formula  symmetry  case  theory  computed band gap [eV]  experiment
SnP2S6  R3  r2SCAN+rVV10 optimized structure  G₀W₀@r2SCAN  2.44  band gap = 2.3 eV (layered rhombohedral R3, single crystal, UV-Vis-NIR transmission)